First-principles data

orthorhombic lanthanum nickel silicide La₂NiSi₃ (Pmm2) was studied in WC, where its ΔHf equals -0.8 eV atom⁻¹. trigonal ZrV₂S₃Se₃ (P3m1) was studied in rMS-RPBEl (remark: doubtful: it includes the strain energy of another functional's geometry), where its ΔHf equals -0.9 eV atom⁻¹. trigonal SrNiSeO₆ (P312) was studied in r²SCAN, where its ΔHf equals -1.4 eV atom⁻¹. Pd2InMg (Fm-3m) was studied in BEEF-vdW (remark: doubtful: it includes the strain energy of another functional's geometry), where its ΔHf equals -0.6 eV atom⁻¹. beta-Cu2HgI4 (I-42m) was studied in r2SCAN+D3(BJ), where its ΔHf equals -0.5 eV atom⁻¹. Within r²SCAN, monoclinic Cs₂LiAgThO₄ (Cm) is found to have a ΔHf of -2.1 eV atom⁻¹. Within r2SCAN+rVV10, trigonal hafnium niobium vanadium nitride HfNbVN₃ (P312) is found to have a ΔHf of -1.3 eV atom⁻¹. monoclinic ordered Zr₀.₅Ti₀.₅Te₃ (Pm) was studied in r2SCAN+rVV10, where its ΔHf equals -0.7 eV atom⁻¹. orthorhombic TiIrGeSi (Cmmm) was studied in optPBE-vdW, where its ΔHf equals -0.3 eV atom⁻¹. Within MS0, tetragonal Ta₄CN (I-4m2) is found to have a ΔHf of -0.5 eV atom⁻¹. Within r²SCAN, monoclinic Ag₂CdGeSe₃Te (Cm) is found to have a ΔHf of -0.3 eV atom⁻¹. Within SG4, rhombohedral In₃Al₂AsSb₄ (R3m) is found to have a ΔHf of 0.0 eV atom⁻¹. monoclinic hafnium titanium sulfide HfTi₂S₆ (C2/m) was studied in rVV10, where its ΔHf equals -1.5 eV atom⁻¹. tetragonal Ta-W compound TaW₇ (P4/mmm) was studied in SCAN (remark: doubtful: it includes the strain energy of another functional's geometry), where its ΔHf equals 0.0 eV atom⁻¹. Within MACE-MPA-0+D3(BJ) (machine-learned potential), tetragonal AgH₄WNS₄ (I-4) is found to have a ΔHf of -0.5 eV atom⁻¹. Within PET-OMAD-S (machine-learned potential), hexagonal calcium copper bismuth arsenide Ca₂Cu₂BiAs (P-6m2) is found to have a ΔHf of -0.6 eV atom⁻¹. hexagonal WTi₂C₂Si (P6₃/mmc) was studied in SCAN+rVV10, where its ΔHf equals -0.6 eV atom⁻¹. monoclinic barium yttrium tantalum oxide Ba₂YTaO₆ (C2/m) was studied in HSE, where its ΔHf equals -3.3 eV atom⁻¹. orthorhombic Sr-Ag-Al compound Sr₂Ag₂Al (Immm) was studied in r2SCAN+SOC, where its ΔHf equals -0.3 eV atom⁻¹. Within rev-vdW-DF2, monoclinic tin titanium telluride Sn₂TiTe₆ (C2/m) is found to have a ΔHf of -0.3 eV atom⁻¹. orthorhombic indium tin fluoride InSnF₅ (Immm) was studied in vdW-DF, where its ΔHf equals -2.3 eV atom⁻¹. Within PET-MAD-S 1.6 (machine-learned potential), orthorhombic Ga₂Al₂N₃P (Cmm2) is found to have a ΔHf of -0.8 eV atom⁻¹. tetragonal silver mercury gallium selenide AgHg₂GaSe₄ (I-42m) was studied in r²SCAN, where its ΔHf equals -0.4 eV atom⁻¹. Within HSE, rhombohedral tin cadmium zinc telluride SnCd₂Zn₂Te₅ (R3m) is found to have a ΔHf of -0.5 eV atom⁻¹. Sc2Cu2S2TeSe (Cm) was studied in SevenNet-l3i5+D3(BJ) (machine-learned potential), where its ΔHf equals -1.2 eV atom⁻¹. tetragonal V-Nb-Mn compound VNb₂Mn₃ (P4/mmm) was studied in HSE, where its ΔHf equals 0.5 eV atom⁻¹. Within HSE, tetragonal indium niobium oxide InNbO₃ (P4mm) is found to have a ΔHf of -2.1 eV atom⁻¹. orthorhombic MoPdGeSi (Pmn2₁) was studied in PET-OMat-S (machine-learned potential) (remark: doubtful: it relaxed to a cell whose proportions differ from the given one's by over 8%), where its ΔHf equals -0.2 eV atom⁻¹. monoclinic gallium chromium nitride Ga₂CrN₃ (C2/m) was studied in GGA-PBEsol, where its ΔHf equals -0.2 eV atom⁻¹. Measurements on CuInS2 (I-42d) find a formation enthalpy of -222 kJ/mol, or -0.574 eV per atom (give or take 0.034, from 902 to 1,110 K, by Knudsen-cell mass spectrometry). CuInS2 (R3m) was studied in WC, where its ΔHf equals -0.5 eV atom⁻¹. tetragonal hafnium zirconium tantalum nitride HfZr₃Ta₄N₄ (I4mm) was studied in BEEF-vdW, where its ΔHf equals -1.1 eV atom⁻¹. Within GGA-PBEsol, orthorhombic ordered Cd₀.₂₅Hg₀.₇₅Te (Pmm2) is found to have a ΔHf of -0.2 eV atom⁻¹.